DFT results

Within HSE06, Mg4PbSiO8 (#156) is found to have a calculated bandgap energy of 3.63 eV.
Experimentally, RuGe (B20 cubic, P213) has a band gap of 0.15 eV (ceramic, electrical resistivity). RuGe (#62) was studied in HISS, where its calculated bandgap energy equals 0.00 eV.
Ta5Fe (P4/mmm) (-1.2% biaxial strain in the (100) plane) was studied in LDA, where its calculated bandgap energy equals 0.00 eV.
Within DD-PBE0, LiHfNO (#59) is found to have a calculated bandgap energy of 3.19 eV.